Computed values

NbW (Cmmm, no. 65), (010) surface, slab thickness = 9.1 Å by LDA+SOC → electronic DOS in a window of about ±0.2 eV centered on the Fermi energy 0.881 states/eV per atom
Co3CuAl4 (P4/mmm), neutral Co vacancy (site 2 of 2), 32-atom cell by r2SCAN meta-GGA → electronic DOS in a window of about ±0.4 eV centered on the Fermi energy 0.388 states/eV per atom
NiPdZn10 (Imm2) by r2SCAN meta-GGA → D_calc 8.401 g/cm3, mean distance to the closest neighbouring atom 2.599 Å, cell length a 8.143 Å, lattice parameter b 8.517 Å, c-axis lattice parameter 4.667 Å, mean separation ⟨d⟩ between palladium and its 12 closest neighbors 2.693 Å
KP₂BiS₆ (P2₁, no. 4) by HSE06 hybrid DFT → calculated largest gap near EF 3.164 eV, calculated energy separation between the highest filled and lowest empty states 3.164 eV [measured: optical gap 2.3 eV (give or take 0.1, at room temperature, by diffuse reflectance, on a powder)]
Ti₄C₃O (R-3m, no. 166) by DFT (PBEsol) → electronic DOS in a window of about ±0.2 eV centered on the Fermi energy 0.384 states/eV per atom
InLaGa (P-62m, no. 189) by WC (remark: doubtful: it includes the strain energy of another functional's geometry) → enthalpy of formation -0.57 eV per atom
CaHf2Ir2 (I4/mmm), (100) surface, 8.8 Å film by r2SCAN+SOC → specific surface energy 1.69 J/m2
W₂S₃Te (P2/m, no. 10) by rVV10 → cell volume per atom 20.5 Å³ per atom